First-principles data

Compound; Symmetry; Case; Method; Remark; Computed lowest direct bandgap [eV]; experimental value
trigonal HfSSe; P3m1, No. 156; sheet, 5 layers; PBE+D3(BJ); -; 1.511; -
monoclinic InSe; C2/m; -; HSE06@PBE; -; 1.658; InSe (rhombohedral, R3m): smallest direct gap = 1.35 eV
monoclinic Mo2Te3S; Cm, No. 8; sheet, 1 layer; HSE06@PBE; -; 1.705; -
rhombohedral NaYF4 (11-20); R-3m, No. 166; 5.7 Å film; HSEsol; -; 7.977; -
RuNiSi2; Pmn21; -; r2SCAN+rVV10; doubtful: the gap is so narrow that the bands may be crossed or inverted; 0.083; -
orthorhombic LaScAl2O6; Imm2, No. 44; -; DFT (LDA); -; 3.673; -
Si2GeSn; R3m; (11-20) surface, 4.1 Å film, hydrogen-capped; DFT (PBE); -; 2.047; -
hexagonal CdTe (11-20); -; 11.7 Å film; RPBE+D3; -; 1.506; CdTe (P63mc): band gap = 1.47 eV (film, UV-Vis absorption)
cubic BAs; -; -; HSE03; -; 3.930; smallest direct gap = 4.12 eV (zinc blende, 300 K, spectroscopic ellipsometry)
Hf3ZrSSe7; Cm; sheet, 2 layers; HSE06@PBE; -; 1.201; -
orthorhombic BaAg2TiS4 (010); I222, No. 23; 7.0 Å film; DFT (LDA); -; 1.249; -
chalcopyrite MgSiN2 (110); -; 8.1 Å film; HSE06@PBE; -; 3.989; MgSiN2 (Pna21): smallest direct gap = 6.35 eV (film, optical transmittance)